Computed values

With LDA, we obtain for the (100) surface of MgZnO2 [P4/nmm] (9.0 Å film) a calculated smallest direct gap of 0.759 eV. As measured, MgZnO2 (alloy, P63mc) has a band gap of 4.5 eV (film). With PET-OMAD-S (machine-learned potential), we obtain for Al9Ag2Cu4 [C2] a shear modulus (VRH average) of 38.33 GPa, an E_VRH of 102.0 GPa, an ω_max(Γ) of the simulation cell of 321.3 1/cm, a mixing energy relative to Ag2Al3 and Cu2Al3 in the Immm structure of 14.93 meV/atom, a Voigt-Reuss-Hill Poisson ratio ν_VRH of 0.331 and a longitudinal acoustic velocity (polycrystalline average) of 5.301 km s⁻¹. With r2SCAN, we obtain for LiBaNb2O6 [P4/mmm] a lattice constant a of 5.680 Å, a c lattice constant of 4.032 Å, a volumetric mass density of 5.438 g/cm^3, an average nearest-neighbor distance of 2.176 Å and an average distance d_avg from Li to the 12 nearest atoms of 2.847 Å. Calculations on Cd_Mg in beta-NaFeO2-type magnesium silicon nitride (1 in every 8 substituted) with HSE06 yield a calculated widest gap in the density of states around EF of 4.853 eV and a calculated energy gap between occupied and unoccupied states of 4.853 eV. Measurements on undoped MgSiN2 (Pna21) find a band gap of 5.6 eV (X-ray emission and absorption). Calculations on GaCuPdIr [F-43m] with r²SCAN+D3(BJ) yield a mean density of states in a window of roughly ±0.4 eV centred on EF of 0.386 states/eV per atom. With evGW@r²SCAN, we obtain for Si_B (site 3 of 5) in AlB5N6 [P3m1] (5% Si substitution) a calculated energy gap between occupied and unoccupied states of 1.600 eV. Calculations on Ag_Mo in cubic perovskite MoBaO3 (1 in every 8 substituted) with r2SCAN yield a lattice constant a of 4.081 Å, an average distance from the dopant site to its 6 nearest neighbors of 2.235 Å and a volumetric strain based on volume per atom of 3.282 %. Calculations on VMnRuZn [F-43m] with BEEF-vdW (remark: doubtful) yield a magnetization M of 0.49 μB/atom. With BEEF-vdW, we obtain for the W5Ta4(101) surface [I4/mmm] (d_slab = 12.1 Å) (remark: doubtful: it includes the strain energy of another functional's geometry) a surface energy γ of 3.48 J/m². Calculations on Ga_Si (site 3 of 3) in Ti13Si3 [Pmm2] (1 in every 6 substituted) with PBEsol yield a mean density of states in a window of roughly ±0.4 eV centred on EF of 1.052 states/eV per atom. With PBEsol, we obtain for the Al4FeLa(001) surface [Pmma] (d_slab = 13.8 Å) a surface energy γ of 1.27 J/m². Calculations on Ir3Rh [Fmmm] with HSE06 yield a volume of 13.8 Å^3/atom. Calculations on the CuSrGe(11-20) surface [P63/mmc] (d_slab = 4.1 Å) with HSE06 yield a work function of 3.23 eV. Calculations on neutral v_Sn (site 2 of 2) in a sheet of BiSnSbTe4 (periodic cell with 28 atoms) with HSE06 yield a calculated widest gap in the density of states around EF of 0.838 eV and a calculated energy gap between occupied and unoccupied states of 0.000 eV. With PBEsol, we obtain for Bi2Na3K3 [P3m1] an elastic stiffness c44 of 6.38 GPa, a Voigt-Reuss-Hill Poisson ratio ν_VRH of 0.261, a longitudinal acoustic velocity (polycrystalline average) of 2.729 km s⁻¹, a polycrystalline shear wave velocity of 1.552 km s⁻¹ and a ΘD (elastic) of 154.4 K. With HSE06, we obtain for the Cu2GeSSe2(100) surface [Cmc21] (d_slab = 17.3 Å) a calculated smallest direct gap of 1.364 eV.